Co5Mo (Cmmm, #65) | PBEsol | magnetic moment 0.69 μB per atom
L12 FePt3 (Pm-3m, #221) | r²SCAN+rVV10 (remark: not the ground state) | magnetic moment 1.19 μB per atom; vs measured: Fe0.25Pt0.75 (alloy, Fm-3m): saturation moment per atom = 0.94 μB (4.2 K, magnetization)